DFT results

TiZr8 in No. 191 was studied in PBEsol, where its energy of formation equals 0.02 eV per atom. Within WC, ZnSc2CSn in No. 123 is found to have an energy of formation of -0.52 eV per atom. Sr2WTiO6 in No. 12 ([100] axis strained uniaxially by -0.8%) was studied in PBEsol, where its volume equals 12.1 Å³ per atom. HfCoC2 in No. 129 was studied in HSE06, where its calculated band gap equals 0.00 eV. Pt7Al in No. 225 ([111] axis strained uniaxially by +1%) was studied in PBEsol, where its volume equals 14.9 Å³ per atom. Within PBEsol, NaAuO2 in No. 63 is found to have a mean electron mass of 0.73 electron masses. MoZn in No. 139 (+2% (100) biaxial strain) was studied in r2SCAN, where its density of states within about 0.2 eV of the Fermi level equals 0.343 states/eV per atom, its energy relative to the unstrained cell equals 11.16 meV/atom and its mean in-plane stress, positive in tension equals 5.792 GPa. Within HSE06, Li3SbO4 in No. 139 is found to have a calculated band gap of 3.52 eV. Within BEEF-vdW, TiZrS2Se2 in No. 12 is found to have an energy of formation of -1.32 eV per atom. Fe6ZnGe in No. 123 was studied in r2SCAN, where its calculated band gap equals 0.00 eV. Within PBEsol, Au2Sn3Pb in No. 224 is found to have an energy of formation of -0.10 eV per atom. Within LDA, ScTiCo2 in No. 123 (remark: doubtful: it includes the strain energy of another functional's geometry) is found to have an energy of formation of -0.45 eV per atom. Within r2SCAN, Nb6W5Ni in No. 71 is found to have a bulk modulus of 232 GPa. Within SCAN, hexagonal VSi2 (+1% (11-20) biaxial strain) is found to have a density of states within about 0.2 eV of the Fermi level of 0.563 states/eV per atom. Within CHGNet 0.3.0 (machine-learned potential), Sr2LaWO6 in No. 12 is found to have a lowest optical phonon at the zone centre (negative if imaginary) of 33.23 cm⁻¹. Within r2SCAN, Sc2Fe4SiGeC2 in No. 38 (remark: doubtful: the average over energy may be far from the value at the Fermi level itself, and can even change the other way) is found to have a density of states within about 0.2 eV of the Fermi level of 0.789 states/eV per atom. PbMgSn2Se4 in Cmmm was studied in PBEsol, where its volume equals 25.4 Å³ per atom. Within r²SCAN+D3(BJ), C11H7AuIN in No. 2 (under 2 GPa pressure) (remark: without LO-TO splitting) is found to have a top optical phonon of 3222 cm⁻¹. Within HSE06+D3, C26H16O2 in No. 14 (under 1.5 GPa pressure) is found to have a calculated band gap of 2.48 eV. Within PET-OMat-S (machine-learned potential), W4IrPt3 in No. 42 is found to have a bulk modulus of 292 GPa. In experiments on ErTaO4 (P2/c), a = 5.099 Å (300 K, synchrotron powder XRD, on the paper's own axes). ErTaO4 in P2/c was studied in PBEsol, where its density equals 9.481 g/cm³, its mean distance to the nearest neighbour equals 1.978 Å, its lattice constant a equals 5.087 Å, its lattice constant b equals 5.415 Å, its lattice constant c equals 5.277 Å and its β of the conventional cell equals 96.73 °. RhFeP2 in No. 11 was studied in PBEsol, where its energy of formation equals -0.76 eV per atom. YLuAl2O6 in No. 164 ([1-100] axis strained uniaxially by +1%) was studied in revTPSS, where its mean electron mass equals 0.37 electron masses. Within r2SCAN, RuCuAl3 in No. 107 (shear strain of +4.5% between the [110] and [001] directions) is found to have a density of states within about 0.2 eV of the Fermi level of 0.231 states/eV per atom, an energy relative to the unstrained cell of 9.817 meV/atom and a shear stress of 5.181 GPa.